{"compound": "Sc6HfZr6TaN16", "space_group": "R-3m, No. 166", "method": "r2SCAN meta-GGA", "ratio of the two largest principal plasma energies (smaller/larger)": 1, "flat-surface solar absorptance [%]": 62, "luminous transmittance in daylight (10 nm film) [%]": 85, "−Re(ε)/Im(ε) at a wavelength of 633 nm": 0.00, "reflectance at 633 nm [%]": 11, "reflectance difference between polarizations at 633 nm [points]": 2}
{"compound": "Sr2YIrO6", "space_group": "P21/c", "method": "r2SCAN meta-GGA", "E_f [eV per atom]": -2.60}
{"compound": "LiBe2BO4", "space_group": "I-4, No. 82", "method": "HSE06 hybrid DFT", "computed smallest valence-to-conduction band separation at the same k-point [eV]": 8.52}
{"compound": "LiAlSe2", "space_group": "P-4m2, No. 115", "system": "temperature: 300, grain: 20", "method": "r2SCAN+rVV10", "κph ∥ c (300 K, BTE, r2SCAN) [W/(m K)]": 9.37}
{"compound": "zinc-blende ZnS", "system": "spin polarization neglected", "method": "r2SCAN+rVV10", "crystal density [g cm⁻³]": 4.18, "cohesion energy [eV per atom]": 3.35, "lab value": "ZnS (cubic, F-43m): density 4.08 g/cm³; ZnS (zinc blende, F-43m): cohesive energy 609 kJ/mol"}
{"compound": "Mg7CrSn4N12", "space_group": "Pmn21, No. 31", "method": "Meep, on r2SCAN with the gap of HSE06", "extinction ratio of the wire-grid polariser at a wavelength of 193 nm [dB]": 39.7, "WGP transmittance at 193 nm [%]": 26}
{"compound": "2H-MoS2", "method": "a fit to the RPA's screening (on r2SCAN's bands)", "screening wave vector [Å⁻¹]": 1.38}
{"compound": "KTaSe3", "space_group": "P63/mmc, No. 194", "system": "(11-21) surface plane", "method": "r2SCAN+rVV10", "surface energy γ [J/m^2]": 0.50}
{"compound": "CoGa", "space_group": "R-3", "method": "r2SCAN meta-GGA", "E_f [eV per atom]": -0.16, "lab value": "CoGa (B2, Pm-3m): formation enthalpy -71 kJ/mol, or -0.37 eV/atom"}
{"compound": "Nd4NiMn3O12", "space_group": "P-1, No. 2", "method": "r2SCAN+U", "volume [A^3/atom]": 11.7}
{"compound": "GdYAl2O6", "space_group": "Pmn21, No. 31", "system": "(010) surface plane", "method": "r2SCAN meta-GGA", "surface energy γ [J/m^2]": 1.66}
{"compound": "MgSeO4", "space_group": "Cmcm", "method": "HSE06 hybrid DFT", "E_f [eV per atom]": -1.46, "lab value": "MgSeO4 (phase not stated): formation enthalpy -968.51 kJ/mol, or -1.673 eV/atom (298 K)"}
{"compound": "Zn4B6O12S", "space_group": "I-43m, No. 217", "method": "r2SCAN meta-GGA", "volume [A^3/atom]": 9.6, "lab value": "volume 9.68 Å³/atom (260 K, diffraction)"}
{"compound": "FeGeSi30", "space_group": "P1, No. 1", "method": "a photodiode's simulation (drift-diffusion, with HSE06's gap and carriers and r2SCAN's spectrum)", "photodiode cut-off frequency [GHz]": 43.71, "efficiency-bandwidth product [GHz]": 0.99, "photocurrent density at saturation [A/cm²]": 17734.1, "QE (λ = 940 nm) [%]": 2}
{"compound": "Ag3Sn2Ge3P6", "space_group": "I-43m, No. 217", "system": "(110) surface plane", "method": "r2SCAN+rVV10", "IP [eV]": 5.12}
{"compound": "La3Au3Bi3As", "space_group": "R3c, No. 161", "system": "temperature: 300", "method": "Boltzmann equation in r2SCAN", "r2SCAN BTE lattice thermal conductivity at room temperature, averaged over x, y and z [W/(m K)]": 1.04, "300 K lattice thermal conductivity (LTC) in the lowest-κ direction from r2SCAN Boltzmann transport calculations [W/(m K)]": 0.99, "κL,max/κL,min at room temperature (r2SCAN, BTE)": 1.14, "mean relative phonon linewidth at room temperature (BTE, r2SCAN) [%]": 2.21, "ratio of coherence conductivity κc to total lattice thermal conductivity κL at room temperature (BTE with the r2SCAN functional) [%]": 10.79}
{"compound": "Sc4Te3I2", "space_group": "P-3m1, No. 164", "system": "(0001) surface plane", "method": "r2SCAN+rVV10", "electron work function [eV]": 3.60}
{"compound": "LiBiSe2", "space_group": "P-3m1", "method": "r2SCAN+rVV10", "E_f [eV per atom]": -0.80}
{"compound": "Sc3NbP4", "space_group": "P63/mmc, No. 194", "method": "DFT (PBEsol)", "shear modulus G [GPa]": 76, "elastic modulus [GPa]": 189}
{"compound": "ThSn2N", "space_group": "P4/nmm", "method": "r2SCAN meta-GGA", "E_f [eV per atom]": -0.98}
{"compound": "RbGeSbO5", "space_group": "Pna21, No. 33", "method": "r2SCAN meta-GGA", "bulk elastic modulus [GPa]": 85}
{"compound": "Nd3MoCr2B12", "space_group": "C2/m, No. 12", "system": "(112) surface plane", "method": "r2SCAN meta-GGA", "surface energy γ [J/m^2]": 2.47}
{"compound": "CuAlSi2As4", "space_group": "I-4, No. 82", "system": "(121) surface plane", "method": "r2SCAN meta-GGA", "surface energy γ [J/m^2]": 0.86}
{"compound": "Al2CN", "space_group": "Pm, No. 6", "system": "start: r²SCAN", "method": "G0W0 from r2SCAN", "G0W0 hole lifetime at 2 eV [fs]": 3.0, "hot-hole inelastic mean free path λh at 2 eV from one-shot GW [nm]": 0.9, "G0W0 electron inelastic mean free path at 5 eV [nm]": 6.2}
{"compound": "Hg2TeF5", "space_group": "Cm, No. 8", "system": "wavelength: 633, thickness: 10", "method": "r2SCAN meta-GGA", "a* value": -5, "CIELAB yellow-blue coordinate b*": 39, "chroma C*": 39, "flat-surface solar absorptance [%]": 57, "luminous transmittance in daylight (10 nm film) [%]": 97, "width of the hyperbolic energy window [eV]": 1.95}
{"compound": "Ga3Rh5O12", "space_group": "P1", "system": "temperature: 300", "method": "r2SCAN meta-GGA", "maximum directional lattice thermal conductivity at room temperature from the Boltzmann transport equation with r2SCAN [W/(m K)]": 18.13, "average lattice thermal conductivity κL at room temperature without isotope scattering (Boltzmann transport equation, r2SCAN) [W/(m K)]": 17.11, "proportion of heat-carrying phonon scattering due to four-phonon interactions in an r2SCAN BTE calculation at room temperature [%]": 3.1, "r2SCAN BTE mean free path Λ50 at 50% thermal conductivity accumulation at room temperature [nm]": 97.6, "κ_lat along the a axis at room temperature from the phonon Boltzmann equation in r2SCAN [W/(m K)]": 16.38, "κL along b at room temperature (r2SCAN, phonon BTE) [W/(m K)]": 16.93}
{"compound": "PbBiNiVO6", "space_group": "R3, No. 146", "method": "r2SCAN+U", "E_f [eV per atom]": -1.65}
{"compound": "CuTaS2", "space_group": "R3m, No. 160", "method": "r2SCAN meta-GGA", "volume [A^3/atom]": 16.3}
{"compound": "GaSiP", "space_group": "P3m1, No. 156", "system": "temperature: 300", "method": "Boltzmann equation in PET-MAD, on a structure that the potential relaxed and DFT didn't", "coherence (tunnelling) conductivity normalised to total κL at room temperature (BTE, MLIP force constants) [%]": 0.00, "4-phonon scattering normalised by total scattering for heat-transporting modes at room temperature (phonon Boltzmann equation, MLFF) [%]": 8.0, "phonon mean free path at which the normalized cumulative κL reaches 0.5 (BTE with an MLFF, T = 300 K) [nm]": 399.1, "lattice thermal conductivity κa at room temperature (Boltzmann transport, ML potential) [W/(m K)]": 52.59, "MLIP-based phonon thermal conductivity in the b direction at room temperature from Boltzmann transport theory [W/(m K)]": 52.59, "lattice thermal conductivity κL in the c direction at room temperature from the phonon BTE with a machine learning interatomic potential [W/(m K)]": 43.61}
{"compound": "Sm2O3", "space_group": "Ia-3", "method": "r2SCAN meta-GGA", "crystal density [g cm⁻³]": 7.09, "energy relative to the most stable decomposition products [meV per atom]": -485, "lab value": "density 7.255 g/cm³ (cubic)"}
{"compound": "Ba3TeO6", "space_group": "P21/c, No. 14", "system": "temperature: 300", "method": "r2SCAN meta-GGA", "maximum directional lattice thermal conductivity at room temperature from the Boltzmann transport equation with r2SCAN [W/(m K)]": 0.75, "average lattice thermal conductivity κL at room temperature without isotope scattering (Boltzmann transport equation, r2SCAN) [W/(m K)]": 0.67, "proportion of heat-carrying phonon scattering due to four-phonon interactions in an r2SCAN BTE calculation at room temperature [%]": 21.0, "r2SCAN BTE mean free path Λ50 at 50% thermal conductivity accumulation at room temperature [nm]": 1.0, "κ_lat along the a axis at room temperature from the phonon Boltzmann equation in r2SCAN [W/(m K)]": 0.65, "κL along b at room temperature (r2SCAN, phonon BTE) [W/(m K)]": 0.75}
{"compound": "CoFe2S3", "space_group": "Imm2, No. 44", "method": "r2SCAN meta-GGA", "highest magnetic moment on any atom [μB]": 3.15, "magnetic polarization J [T]": 0.00}